Simulation summary

crystal & symmetry & system & method & remark & result & experimental value \\
\hline
Cs$_{4}$SiCN$_{4}$ & C2/m, No. 12 & - & PBEsol+D3(BJ) & doubtful: it includes the strain energy of another functional's geometry & formation energy -0.54 eV/atom & - \\
Y$_{2}$SiMoO$_{8}$ & I-4, No. 82 & biaxially strained by +2.4% in the (001) plane & r²SCAN+D3(BJ)-ATM & - & static dielectric constant 15.9 & - \\
B$_{4}$N$_{2}$PAs & P3m1, No. 156 & at a pressure of 3 GPa & PBEsol & without LO-TO splitting & highest zone-center phonon frequency 993 cm-1 & - \\
K2Na2SeTe & P4mm & - & WC & - & computed smallest direct gap 1.846 eV & - \\
neodymium bismuth oxide Nd$_{2}$BiO$_{2}$ & I4/mmm, No. 139 & - & PBEsol & - & density 8.361 g/cm³; mean distance to the nearest neighbour 2.538 Å; lattice constant a 3.927 Å; mean distance from the Nd site to its 4 nearest neighbours 2.278 Å & a = 3.993 Å (powder) \\
LaYRuPd intermetallic & F-43m, No. 216 & - & PBEsol & - & phonon-limited resistivity at 300 K 31.4 μΩ cm & - \\
bismuth gallium telluride BiGa$_{3}$Te$_{6}$ & R3m, No. 160 & - & LDA & - & computed band gap 0.00 eV & - \\
Ba2BiTaO6 & C2/m & +1% biaxial strain in the (100) plane & PBEsol & - & volume 15.7 Å³/atom & - \\
rubidium molybdenum fluoride RbMoF$_{6}$ & R-3, No. 148 & - & PBEsol & - & bulk modulus 11 GPa & - \\
YTeH & P63/mmc & - & r²SCAN & - & density 6.098 g/cm³; mean distance to the nearest neighbour 2.587 Å; lattice constant a 3.993 Å; lattice constant c 8.580 Å; mean distance from the Te site to its 12 nearest neighbours 3.149 Å & - \\
Al$_{6}$P$_{3}$SbAs$_{2}$ & Cm, No. 8 & - & GFN1-xTB (tight binding) & - & lowest optical phonon at the zone centre (negative if imaginary) 15.34 cm⁻¹ & - \\
La$_{2}$NiZn intermetallic & Amm2, No. 38 & - & r²SCAN & - & volume 25.6 Å³/atom & - \\
tripotassium orthovanadate (K$_{3}$VO$_{4}$) & Imm2, No. 44 & - & SG4 & - & computed smallest direct gap 3.329 eV & - \\
Ga$_{5}$InAs$_{5}$Sb & P3m1, No. 156 & - & HISS & - & computed smallest direct gap 0.686 eV; hole mass (harmonic mean over directions) 0.178 m_e & - \\
ZrV$_{2}$S$_{5}$Te & P3m1, No. 156 & - & rVV10 & without LO-TO splitting & highest zone-center phonon frequency 366 cm-1 & - \\
Rb2K2Ag2AsP & Pm & - & PET-MAD-S 1.6 (machine-learned potential) & - & transverse speed of sound in a polycrystal 1.689 km/s; elastic Debye temperature 179.5 K & - \\
zinc cadmium selenide ZnCdSe$_{2}$ & P3m1, No. 156 & superlattice, 4/4 stacking & PET-OMAD-S+D3(BJ) (machine-learned potential) & - & volume 24.4 Å³/atom & - \\
zirconium titanium telluride ZrTi$_{3}$Te$_{8}$ & R-3m, No. 166 & uniaxial [1-100] strain of -1.5% & rVV10 & - & volume 29.5 Å³/atom & - \\
YBr3 & R-3 & - & BEEF-vdW & - & formation energy -2.14 eV/atom & formation enthalpy -845.6 kJ/mol, or -2.191 eV/atom (298 K, solution calorimetry in 4 N HX) \\
titanium tantalum phosphide TiTaP & Pmmn, No. 59 & in the TiVP lattice & r²SCAN & - & computed band gap 0.00 eV & - \\
titanium(III) phosphide (TiP) & R3m, No. 160 & - & HSE06 & - & volume 15.2 Å³/atom & - \\
tantalum vanadium silicide TaVSi$_{2}$ & P2/m, No. 10 & - & PBEsol & - & bulk modulus 187 GPa & - \\
Nb4SiGe3Se4 & I-42m & - & rVV10 & - & density of states within about 0.4 eV of the Fermi level 0.491 states/eV per atom; shear modulus (Hill average) 35.02 GPa; Young's modulus (Hill average) 87.71 GPa; highest zone-centre vibration of the computed cell 383.2 cm⁻¹; Poisson's ratio (Hill average) 0.252 & - \\
InCd$_{2}$NaSe$_{3}$S & Cm, No. 8 & - & PET-MAD-S 1.6 (machine-learned potential) & - & formation energy -0.89 eV/atom & - \\
BeCdSSe & Cm, No. 8 & - & DD-RSH-CAM & - & computed smallest direct gap 2.940 eV & - \\
RbNa2Sc3Te6 & Cm & - & LDA & - & volume 29.1 Å³/atom & - \\
magnesium metavanadate (MgV$_{2}$O$_{6}$) & C2/m, No. 12 & uniaxial [100] strain of -3.6% & HSE06 & doubtful: a label or description may not fit the structure that was computed & computed smallest direct gap 4.302 eV & - \\
W$_{3}$MoRu$_{2}$ intermetallic & P4/mmm, No. 123 & in the Nb$_{3}$MoRu$_{2}$ lattice & HSE06 & - & computed band gap 0.00 eV & - \\
gallium aluminum antimonide GaAl$_{5}$Sb$_{6}$ & Pmm2, No. 25 & - & r²SCAN & - & computed band gap 1.26 eV & - \\
Hf3Se4Te2 & C2/m & - & optB88-vdW & - & computed band gap 0.00 eV & - \\
strontium niobium oxide Sr$_{2}$NbO$_{4}$ & I4/mmm, No. 139 & - & MACE-MPA-0 (machine-learned potential) & - & lowest optical phonon at the zone centre (negative if imaginary) 62.21 cm⁻¹ & - \\
potassium lithium antimonide KLi$_{2}$Sb & Amm2, No. 38 & - & LDA & - & mean electron effective mass 0.21 m_e & - \\